cubic Ti3Sb / GGA-PBE / volume 17.8 Å³ per atom; vs expt.: volume 17.76 Å³/atom (diffraction)
trigonal Pt4S3Se5 (space group P3m1), under biaxial strain of -1.2% in the (0001) plane / r2SCAN+D3(BJ) / volume 20.2 Å³ per atom
Li2F (space group P-3m1) / PET-OMAD-S (machine-learned potential) / volume 11.6 Å³ per atom
cubic Ti (titanium) (space group Im-3m), under an applied pressure of 20 GPa / GGA-PBEsol / volume 14.3 Å³ per atom; vs expt.: Ti (Im-3m) at ambient pressure: volume 17.68 Å³/atom (298 K, diffraction)